First-principles data

PBE+D3(BJ) gives ZrSnSe4 (P2/m) (remark: doubtful) a density of states N(E) averaged over approximately EF ± 0.4 eV of 0.247 states/eV per atom. DFT (PBEsol) predicts that intermetallic V3Mn3Pb2 (P-6m2, No. 187) has a density of states N(E) averaged over approximately EF ± 0.4 eV of 0.849 states/eV per atom, an electron spin polarization in an energy window around EF of 22.73 % and a maximum spin magnetic moment on a single atom of 1.263 μB. DFT (PBEsol) predicts that L12 Fe3Pt (Pm-3m, No. 221) has a density of states N(E) averaged over approximately EF ± 0.4 eV of 1.264 states/eV per atom, an electron spin polarization in an energy window around EF of -24.90 % and a maximum spin magnetic moment on a single atom of 2.553 μB. Experiment gives Fe3Pt (Pm-3m) an ordered moment of 2.7 μB (for Fe). DFT (PBE) predicts that BaNi2AsP (Cmme, No. 67) (2:2 superlattice) has a density of states N(E) averaged over approximately EF ± 0.4 eV of 0.735 states/eV per atom.